{"compound": "RuNiLa2O6", "space_group": "P21/c", "method": "HSE", "calculated Eg (direct) [eV]": 1.82}
{"compound": "ZrO2", "space_group": "Pnma", "method": "r²SCAN", "calculated Eg (direct) [eV]": 4.82, "experiment": "ZrO2 (monoclinic, P21/c): smallest direct gap 5.3 eV (electron energy loss spectroscopy)"}
{"compound": "Ti2NiPdGe2", "space_group": "Pm", "method": "r²SCAN", "calculated Eg (direct) [eV]": 0.55}
{"compound": "CsAcH2F6", "space_group": "C2/c", "method": "HSE", "calculated Eg (direct) [eV]": 8.74, "calculated Eg^SOC [eV]": 8.66, "calculated SOC-corrected minimum direct gap [eV]": 8.66}
{"compound": "K2Se2S", "space_group": "Cmc21", "method": "HSE", "calculated Eg (direct) [eV]": 2.02, "calculated Eg^SOC [eV]": 1.79}
{"compound": "Tl4Cd3F10", "space_group": "I4/mmm", "method": "HSE", "calculated Eg (direct) [eV]": 5.01, "calculated Eg^SOC [eV]": 4.84, "calculated SOC-corrected minimum direct gap [eV]": 4.84}
{"compound": "HfLiCsSe3", "space_group": "P21/m", "method": "HSE", "calculated Eg (direct) [eV]": 1.92, "calculated Eg^SOC [eV]": 1.79, "calculated SOC-corrected minimum direct gap [eV]": 1.79}
{"compound": "Sr2MnGaO5", "space_group": "Fmmm", "method": "HSE", "calculated Eg (direct) [eV]": 3.02}
{"compound": "AmNaCs2Cl6", "space_group": "Fm-3m", "method": "HSE", "calculated Eg (direct) [eV]": 3.08}
{"compound": "LaNaBr4", "space_group": "P2/c", "method": "r²SCAN+rVV10", "calculated Eg (direct) [eV]": 4.03}
{"compound": "ULa2Na3Te6", "space_group": "C2/m", "method": "r²SCAN+rVV10", "calculated Eg (direct) [eV]": 0.58, "calculated Eg^SOC [eV]": 0.41}
{"compound": "Ti2Er2O5S2", "space_group": "I4/mmm", "method": "HSE", "remark": "4f levels left out", "calculated Eg (direct) [eV]": 1.82, "experiment": "band gap 1.94 eV"}
{"compound": "InBiAg2S4", "space_group": "Pmn21", "method": "HSE", "calculated Eg (direct) [eV]": 2.17, "calculated Eg^SOC [eV]": 1.68, "calculated SOC-corrected minimum direct gap [eV]": 1.95}
{"compound": "Cs2GeS4", "space_group": "C2/m", "method": "HSE", "calculated Eg (direct) [eV]": 3.46, "calculated Eg^SOC [eV]": 3.41}
{"compound": "SnTl2Cs2Br6", "space_group": "C2/m", "method": "HSE", "calculated Eg (direct) [eV]": 3.27, "calculated Eg^SOC [eV]": 3.00, "calculated SOC-corrected minimum direct gap [eV]": 3.02}
{"compound": "WTlAsO6", "space_group": "Ima2", "method": "HSE", "calculated Eg (direct) [eV]": 4.05, "calculated Eg^SOC [eV]": 3.67, "calculated SOC-corrected minimum direct gap [eV]": 4.00}
{"compound": "CrSr2NaF8", "space_group": "P21/c", "method": "r²SCAN+U", "calculated Eg (direct) [eV]": 4.18}
{"compound": "Ag3I2F", "space_group": "Cmcm", "method": "HSE", "calculated Eg (direct) [eV]": 3.17, "calculated Eg^SOC [eV]": 2.58, "calculated SOC-corrected minimum direct gap [eV]": 3.03}
{"compound": "Ga2Ru", "space_group": "Fddd", "method": "GW (G0W0@HSE06)", "calculated Eg (direct) [eV]": 1.42, "Z factor at the valence band edge": 0.81, "quasiparticle renormalization factor Z at the CBM": 0.75, "calculated SOC-corrected minimum direct gap [eV]": 1.43}
{"compound": "CsThSe2Cl", "space_group": "P21/m", "method": "r²SCAN+rVV10", "calculated Eg (direct) [eV]": 2.85, "calculated Eg^SOC [eV]": 2.68}
{"compound": "MnK2RbH6", "space_group": "Fm-3m", "method": "HSE", "calculated Eg (direct) [eV]": 2.37}
{"compound": "Cr2Se9", "space_group": "C2/c", "method": "HSE", "calculated Eg (direct) [eV]": 1.17}
{"compound": "BiSrSe3", "space_group": "C2/m", "method": "HSE", "calculated Eg (direct) [eV]": 1.61, "calculated Eg^SOC [eV]": 1.08, "calculated SOC-corrected minimum direct gap [eV]": 1.11}
{"compound": "ZnF2", "space_group": "Pbcn", "method": "GW (G0W0@r²SCAN)", "calculated Eg (direct) [eV]": 8.13, "Z factor at the valence band edge": 0.81, "quasiparticle renormalization factor Z at the CBM": 0.87, "calculated Eg^SOC [eV]": 8.12, "calculated SOC-corrected minimum direct gap [eV]": 8.12, "experiment": "ZnF2 (P42/mnm): band gap 7.0 eV"}